First-principles data

1. cubic Ni7Ta (No. 225), -3% uniaxial strain parallel to [110]: r²SCAN (remark: doubtful) spin polarisation in the vicinity of the Fermi level -74.69 %, maximum spin magnetic moment on a single atom 0.976 Bohr magnetons, E_strain 9.531 meV atom⁻¹, uniaxial stress (+ tensile, − compressive) -9.304 GPa
2. tetragonal Al5TiW2 (No. 123): LDA density of states within about 0.2 eV of the Fermi energy 0.637 states/eV per atom
3. C15 Co2Ti: PET-OMat-S (machine-learned potential) aggregate compressional wave velocity VP 6.250 km/s, shear sound speed (polycrystalline) 3.527 km/s, θD from elastic constants 506.9 K
4. BeHg3SeTe3 (Amm2), at 1 GPa: B3PW91 calculated minimum direct energy gap 0.902 eV, optical transition energy (median) 4.445 eV
5. Sr2MnWO6 (P21/c), +1.6% biaxial strain in the (100) plane: PBEsol (remark: not the ground state) maximum spin magnetic moment on a single atom 4.171 Bohr magnetons, E_strain 4.461 meV atom⁻¹, mean in-plane normal stress in the tension-positive convention 3.540 GPa; vs expt.: unstrained Sr2MnWO6 (P21/c): ordered moment = 4.54 μB (for Mn, 2.4 K, neutron powder diffraction)
6. monoclinic Ca2Sb2Zn (No. 12), +2% (010) biaxial strain: r²SCAN E_strain 5.618 meV atom⁻¹, mean in-plane normal stress in the tension-positive convention 1.631 GPa
7. trigonal Bi2H2STe (No. 164): SevenNet-l3i5 (machine-learned potential) modulus of rigidity (Hill average) 26.37 GPa, Hill-averaged Young's modulus 71.48 GPa, elastic constant C11 112.3 GPa, elastic constant C12 77.25 GPa, elastic constant C13 58.42 GPa, elastic constant C33 129.3 GPa
8. LaTiNO2 (Pmma): r²SCAN volume 12 Å³/atom